Simulation summary

1. Er3Rh3Ga8 in Immm: r²SCAN formation energy -0.78 eV/atom
2. Ca2Ir2O7 in Fd-3m: r²SCAN formation energy -1.79 eV/atom
3. AuSi in Cmcm: r²SCAN formation energy -0.01 eV/atom
4. CoNi₂Sn₄ in C2/m: GGA-PBEsol formation energy -0.22 eV/atom
5. C₂NiY in Amm2: r²SCAN formation energy -0.43 eV/atom
6. Zn2TaN3 in Cmc21: r2SCAN+rVV10 formation energy -0.72 eV/atom
7. rubidium metaphosphate (RbPO₃) in Pnma: r2SCAN+rVV10 formation energy -2.47 eV/atom [experimental value: RbPO3 (P21/c): formation enthalpy = -1237 kJ/mol (298.15 K, National Bureau of Standards evaluation of decomposition pressures)]
8. Ag₂GeHgSe₄ in I4̄: r²SCAN formation energy -0.26 eV/atom
9. AlFe₄Ge in F4̄3m: r²SCAN formation energy 0.11 eV/atom
10. orthorhombic CoLa₂O₄: r2SCAN+U formation energy -3.03 eV/atom
11. C₂CdLu₃ in P6₃/mmc: r²SCAN formation energy -0.43 eV/atom
12. potassium oxalate (K₂C₂O₄) in Pbam: r2SCAN+rVV10 formation energy -1.72 eV/atom [experimental value: formation enthalpy = -1347 kJ/mol (powder, 298.15 K, solution calorimetry)]